First-principles data

Crystal	Space group	Case	Functional	Remark	Result	experiment
MoSn4S10	C2/m	-	PBEsol+DMFT	-	calculated band gap Eg 0.0 eV	-
MgZn3O4 (magnesium zinc oxide)	I4/mmm	-	r2SCAN+D4	-	calculated largest gap near EF 1.973 eV; calculated E_gap (HOMO-LUMO) 1.973 eV	MgZn3O4 (alloy, P63mc): band gap 3.83 eV (film, optical absorption)
Ce2GeCl2	P-3m1	-	r2SCAN+D3(BJ)	doubtful: the cell isn't fully relaxed	density of states within about 0.4 eV of the Fermi energy 1.599 states/eV per atom; spin polarisation near the Fermi level 94.38 %; maximum atom-resolved spin moment 0.938 Bohr magnetons	-
Mg2CdZnSe4 (magnesium cadmium zinc selenide)	Cm	-	r2SCAN50	-	calculated band gap Eg 4.7 eV	-
KCu3Se2 (potassium copper selenide)	C2/m	neutral V_Se (4-fold site), cell size N_atoms = 36	GGA-PBEsol	-	calculated largest gap near EF 0.457 eV; calculated E_gap (HOMO-LUMO) 0.457 eV	-
Cs3MnCl5 (cesium manganese chloride)	I4/mcm	neutral V_Cl (next to 6 Cs), 36-site supercell, all Δμ = 0 relative to the elemental phases	SevenNet-0 (machine-learned potential)	-	formation energy E_f 1.8 eV	-
CdHg3ZnTe5 (cadmium mercury zinc telluride)	R3m	(11-20) slab, 9.1 Å thick film	PBEsol+D3(BJ)	-	E_vac − E_CBM 4.2 eV	-
B3 aluminum antimonide	-	Ta_Al, on 1 of 27 sublattice sites	r2SCAN+D3(BJ)-ATM	-	total spin moment per cell 2 Bohr magnetons; maximum atom-resolved spin moment 1.268 Bohr magnetons	-
damiaoite (PtIn2)	-	Cr_Pt, on 1 of 8 sublattice sites	r2SCAN meta-GGA	-	density of states within about 0.4 eV of the Fermi energy 0.402 states/eV per atom; spin polarisation near the Fermi level -3.08 %; total spin moment per cell 3.957 Bohr magnetons; maximum atom-resolved spin moment 3.857 Bohr magnetons	-
Ni-In-Sn compound Ni4InSn6	I-42m	(1 0 0) slab, 10.1 Å thick film	PET-OMat-S (machine-learned potential)	-	surface formation energy 0.7 J/m²	-
Pd-Ni compound Pd5Ni4	Immm	-	r2SCAN meta-GGA	-	density of states within about 0.4 eV of the Fermi energy 0.929 states/eV per atom; spin polarisation near the Fermi level -68.74 %; maximum atom-resolved spin moment 1.012 Bohr magnetons	-
UAuSb2 (uranium gold antimonide)	P4/nmm	In_Sb (8-fold site), on 1 of 16 sublattice sites	GGA-PBEsol	-	density of states within about 0.4 eV of the Fermi energy 1.684 states/eV per atom; spin polarisation near the Fermi level 1.35 %; total spin moment per cell 0.538 Bohr magnetons; maximum atom-resolved spin moment 2.153 Bohr magnetons	-
W-Mo compound W6Mo	Fmmm	(0 1 0) slab, 8.9 Å thick film	HSE06 hybrid DFT	-	work function Φ 4.9 eV	-
ZnAl2SeTe3	P1	-	B1WC	doubtful: the k-points may have missed a band edge, or a crossing of bands	calculated largest gap near EF 2.491 eV; calculated E_gap (HOMO-LUMO) 2.491 eV	-
Mn2ZrWO8 (manganese zirconium tungsten oxide)	Cmmm	-	r2SCAN meta-GGA	not the ground state	hole effective mass (harmonic mean over directions) 0.687 m0; maximum atom-resolved spin moment 3.469 Bohr magnetons	-
Li6Ta6O17N	P1	-	PBE0	doubtful	calculated largest gap near EF 3.188 eV	-
SrMo2S6 (strontium molybdenum sulfide)	C2/m	-	mBEEF	-	calculated band gap Eg 0.7 eV	-
Y8SiSe3S4	R-3m	Cl_Se, on 1 of 6 sublattice sites	PET-MAD-S 1.6 (machine-learned potential)	-	ΔE_sub 0.9 eV	-
Ca2AgAu3Ge2S8	P2	-	r2SCAN meta-GGA	doubtful: the cell and its end members may not have kept one structure	mixing energy relative to CaAg2GeS4 and CaAu2GeS4 in the I222 structure 6.661 meV/atom	-
ScSbTe3	Pnma	Y_Sc, 25% Y-doped	r2SCAN meta-GGA	-	cell parameter a 10.76 Å; b 4.255 Å; lattice constant c 15.05 Å; ⟨dNN⟩ (dopant site, 6-fold coordination) 3.070 Å; change in cell volume per atom 2.261 %	-
Pb3SSe2	C2/c	-	r2SCAN meta-GGA	-	calculated Eg^dir 0.673 eV	-
BaScV2O8 (barium scandium vanadium oxide)	P-3m1	-	EV93	-	density of states within about 0.4 eV of the Fermi energy 0.776 states/eV per atom; maximum atom-resolved spin moment 0.001 Bohr magnetons	-
NaDySe2 (sodium dysprosium selenide)	R-3m	(11-20) slab, 4.1 Å thick film	GGA-PBEsol	-	surface formation energy 0.6 J/m²	-
AuAg2In	I-4m2	(100) surface, 8.3 Å film	PET-OMat-S (machine-learned potential)	-	surface formation energy 0.7 J/m²	-